compound & symmetry & case & experiment & method & remark & result \\
\hline
WMoSe4 & P-6m2 & +1.6% biaxial strain in the (0001) plane & - & rev-vdW-DF2 & - & V/N 21.1 Å³/atom \\
HfPtS$_{4}$ & P2/m, No. 10 & - & - & DFT (PBE) & - & hole eff. mass (directional harmonic avg.) 0.621 m_0 \\
K$_{3}$ClBr$_{2}$ & P3m1, No. 156 & P3m1 ordering, 12% unlike pairs & - & DFT (PBEsol) & - & ΔE relative to the P-6m2 ordered structure (38% unlike pairs) 0.693 meV atom⁻¹ \\
ZrCrNbN$_{3}$ & Imm2, No. 44 & - & - & MACE-MPA-0 (machine-learned potential) & - & B$_{0}$ 220 GPa \\
TaNBr & P3m1, No. 156 & - & - & PBE+D3(BJ) & - & V/N 17.1 Å³/atom \\
Pt$_{5}$InP & P4/mmm, No. 123 & +1% biaxial strain parallel to (110), zero out-of-plane strain & - & DFT (PBE) & - & electronic DOS in a window of about ±0.2 eV centered on the Fermi energy 0.206 states/eV per atom; strain energy 4.591 meV atom⁻¹; average in-plane normal stress (+ tensile, − compressive) 4.459 GPa \\
GaTe & - & sheet, +3% uniaxial strain in its plane, at right angles to a shortest lattice vector & - & DFT (PBEsol) & - & mean nearest-neighbour distance 2.555 Å; thickness excluding van der Waals radii 4.945 Å; shortest Te–X distance (X in the first shell) 2.671 Å; largest Te–ligand distance in the first coordination shell 2.692 Å; in-plane transverse strain -0.578 % \\
TiSnSi$_{2}$O$_{8}$ & Pmmn, No. 59 & - & - & HSEsol & doubtful: it includes the strain energy of another functional's geometry & total energy with respect to the Immm-ordered phase -7.399 meV atom⁻¹ \\
Pb8S2Se3Te3 & Pmm2 & -1% uniaxial strain along [001] & - & DFT-LDA & - & strain energy 0.901 meV atom⁻¹; σ (uniaxial, tension positive) -1.011 GPa \\
CaCrSi & P63/mmc & - & - & DFT (PBE) & - & a-axis lattice constant 4.354 Å; unit-cell parameter c 23.76 Å \\
coesite (silica) & - & - & SiO2 (P42/mnm): highest zone-centre phonon = 966.2 cm⁻¹ (Raman) & non-SCC DFTB (tight binding) & without LO-TO splitting & highest-frequency Γ mode without LO–TO splitting 1254 1/cm \\
HfZr2O6 & P-3m1 & - & - & DFT-LDA & - & calculated band-gap energy 3.32 eV \\